1. Rb4SSe (P4/mmm), (101) surface, 13.5 Å film: PBEsol E$_{surf}$ 0.16 J m-2
2. HfTi$_5$C$_3$N$_3$ (P4mm), neutral C vacancy (V$_{\mathrm{C}}$) (site 3 of 3), pure-element reservoirs, 48-atom supercell: MACE-MPA-0 (machine-learned potential) formation energy 1.35 eV
3. ZnTe (F-43m), C substituting for Zn, 1 in 16: r²SCAN+D3(BJ) energy of substitution 5.73 eV
4. TaMo$_3$(110) surface (Fm$\bar{3}$m), t$_{film}$ = 13.4 Å: PET-OMAD-S (machine-learned potential) E$_{surf}$ 3.00 J m-2
5. CsKSiH$_6$(110) surface (F$\bar{4}$3m), t$_{film}$ = 11.4 Å: SCAN ionisation energy 4.43 eV
6. RhCo(110) surface (I4$_1$/amd), t$_{film}$ = 10.2 Å: HSE12s total magnetic moment per atom 1.65 μB/atom
7. CaPd$_4$Ga$_2$Al(10$\bar{1}$0) surface (R$\bar{3}$m), t$_{film}$ = 3.7 Å: HSE06 theoretical VBM–CBM gap 0.00 eV
8. SrNi4Ga2 (I4/mcm), (101) surface, 7.9 Å film: MACE-MPA-0 (machine-learned potential) E$_{surf}$ 1.21 J m-2
9. RuRh$_3$Co$_2$(11$\bar{2}$0) surface (P3m1), t$_{film}$ = 5.3 Å: PBEsol theoretical VBM–CBM gap 0.00 eV
10. TiRhPdCu (Pmmm), neutral Ti vacancy (V$_{\mathrm{Ti}}$), 32-atom simulation cell: PBEsol density of states within about 0.4 eV of the Fermi energy 0.458 states/eV per atom
11. rocksalt PuSb: HSE12s density of states within about 0.4 eV of the Fermi energy 1.530 states/eV per atom, spin polarization P close to the Fermi level 83.19 %, highest spin moment of any atom 5.051 μB [lab value: ordered moment = 0.75 μB (single crystal, for Pu, neutron diffraction)]
12. Ti$_3$Ag$_4$ (I4/mmm), neutral Ag antisite on the Ti site (Ag$_{\mathrm{Ti}}$) (next to 6 Ag and 8 Ti), 35-atom simulation cell: PBEsol+DMFT max. long-lived d moment (PM state) 0.672 μB, highest instantaneous on-site magnetic moment of the d electrons 1.785 μB